Computed values

zinc-blende AlAs [F-43m] / optB88-vdW / G_VRH: 41.74 GPa / aggregate Young's modulus Y (VRH): 103.7 GPa / C11: 105.5 GPa / C12: 47.87 GPa / C44: 53.50 GPa; vs experiment: shear modulus 42.4 GPa, Young's modulus 116 GPa, C11 119.3 GPa (zinc blende, 300 K), C12 57 GPa, C44 57.2 GPa (zinc blende, 300 K)
La2PtSnO6 [R-3] / DFT-PBE / density of states within about 0.2 eV of the Fermi energy: 0.433 states/eV per atom
zinc-blende gallium nitride [F-43m], P = 4 GPa / DFT-PBE / lattice parameter a: 4.516 Å / calculated density: 6.040 g/cc / mean nearest-neighbour distance: 1.955 Å / average N-site bond length (4 nearest neighbors): 1.955 Å; vs experiment: GaN (zincblende, F-43m) at ambient pressure: a = 4.53 Å, density 6.095 g/cm³
tetragonal HfTaB2 [P4/mmm], in the HfTaC2 lattice / DFT-r2SCAN / compression modulus: 315 GPa
tetragonal CeAg2Ge2 [I4/mmm] / AM05 / net spin moment: 0.2 μB/atom; vs experiment: saturation moment per atom 0.32 μB (in a saturating field, along a, 2 K, SQUID magnetisation at 70 kOe along [100])
CdI2-type magnesium bromide [P-3m1], (0001)-plane biaxial strain: -1% / WC / computed electronic band gap: 4.4 eV; vs experiment: unstrained MgBr2 (P-3m1): band gap 8.2 eV
monoclinic Ir2PtCoSi4 [Pm] / vdW-DF-C09 / computed electronic band gap: 0.0 eV
orthorhombic ordered Sc0.75Al0.25N [Cmmm], (001)-plane biaxial strain: +0.8% / RPBE / strain energy: 2.031 meV per atom / mean in-plane stress (negative in compression): 3.604 GPa
InGaZnO4 [R3m], +1.5% uniaxial strain along [0001] / CHGNet 0.3.0 (machine-learned potential) / strain energy: 1.183 meV per atom / longitudinal stress in uniaxial tension (+) or compression (−): 2.059 GPa
tetragonal K2Na2OCl2 [I4/mmm], in the K2Na2OBr2 lattice / HSE06@PBE / computed direct gap Eg,dir: 2.674 eV
hexagonal Ag3Cu3Sn2 [P-6m2] / r2SCAN+rVV10 / density of states within about 0.2 eV of the Fermi energy: 0.253 states/eV per atom
tetragonal LuMn4Al8 [I4/mmm], +3.6% [110]/[001] shear strain / DFT-PBEsol / mean nearest-neighbour distance: 2.531 Å / minimum first-shell coordination distance d_min of Lu: 2.949 Å / distance from lutetium to the furthest atom in its first coordination sphere: 3.340 Å
Mg2Be2TeSe3 [R3m] / DFT-PBEsol / lowest zone-center optical phonon frequency (negative if imaginary): 33.68 cm⁻¹
trigonal ordered Sn0.875Si0.125C [P3m1] / rev-vdW-DF2 / formation energy from the elements: 1.0 eV per atom
IrO2 (iridium oxide), 2D sheet, +2% in-plane biaxial strain / DFT-PBEsol (remark: doubtful) / strain energy: 14.01 meV per atom
tetragonal AlNbO4 (aluminum niobate) [P-4m2] / LAK (remark: without LO-TO splitting) / highest optical phonon frequency at Γ: 728 cm⁻¹
rhombohedral NbSTe [R3m] / PBE+D3(BJ) / density of states within about 0.2 eV of the Fermi energy: 1.055 states/eV per atom / average vF: 2.057 10⁵ m/s
Ti2TaMoCo8 [P3m1] / DFT-PBE / computed electronic band gap: 0.0 eV
cubic SiO2 (silica) [Fd-3m] / r2SCAN+D3(BJ) / computed electronic band gap: 6.1 eV; vs experiment: SiO2 (P3121): band gap 8.6 eV (XPS valence edge plus core-level electron energy loss onset)
SnSe2 [I-42d], on the lattice of GeSe2 / DFT (LDA) / computed direct gap Eg,dir: 0.889 eV; vs experiment: unstrained SnSe2 (CdI2 type, P-3m1): smallest direct gap 1.62 eV (single crystal, 300 K, forbidden direct transitions, optical absorption edge)
CrMoN2 [P-3m1] / SevenNet-l3i5 (machine-learned potential) / lowest zone-center optical phonon frequency (negative if imaginary): 81.63 cm⁻¹
GeBiSbTe4, sheet / DFT (LDA) (remark: doubtful) / CBM depth below vacuum: 5.0 eV
Zn2SSe [P3m1], +1.6% biaxial strain in the (0001) plane / DFT-HSE06 / computed direct gap Eg,dir: 2.633 eV
Sc2RuFe3 [P63/mmc] / DFT-PBE / lattice parameter a: 4.913 Å / length of lattice vector c: 8.355 Å
monoclinic NbMoTe3 [P21/m] / DFT-PBEsol / density of states within about 0.2 eV of the Fermi energy: 0.554 states/eV per atom
cubic TiSiO4 (titanium orthosilicate) [F-43m], P = 3 GPa / DFT-PBEsol (remark: doubtful) / hole conductivity effective mass (directional harmonic mean): 1.614 m₀
monoclinic YNbO4 (yttrium niobate) [P2/c], (010)-plane biaxial strain: +1% / SevenNet-l3i5 (machine-learned potential) / cell volume per atom: 13 Å³/atom; vs experiment: unstrained YNbO4 (C2/c): volume 12.22 Å³/atom (diffraction)
CePbCuO4 [I4mm] / DFT-r2SCAN / calculated density: 7.762 g/cc / mean nearest-neighbour distance: 2.164 Å / lattice parameter a: 3.882 Å / length of lattice vector c: 13.48 Å / average Pb-site bond length (8 nearest neighbors): 2.832 Å
orthorhombic ordered Ba0.5Sr0.5Hf0.5Ti0.5O3 [Pmmm] / DFT-PBEsol / calculated density: 6.928 g/cc / mean nearest-neighbour distance: 2.153 Å
orthorhombic ordered Ba0.5Sr0.5Hf0.5Zr0.5O3 [Pmmm] / PBE0 / computed electronic band gap: 5.7 eV
trigonal Mo3Nb3Al2C4 [P-3m1], -1% axial strain in the [11-20] direction / PET-MAD-S 1.6 (machine-learned potential) / cell volume per atom: 13 Å³/atom
L10 AuCu [P4/mmm], (001)-plane biaxial strain: -1% / DFT-PBE / lowest zone-center optical phonon frequency (negative if imaginary): 139.8 cm⁻¹